First-principles data

cristobalite-type BPO4 (No. 82) / r2SCAN+rVV10 / cell volume per atom 10.3 Å^3/atom [lab value: volume = 10.38 Å³/atom (diffraction)]
monoclinic TaSi (No. 12) / r2SCAN meta-GGA / ΔH_f -0.26 eV atom⁻¹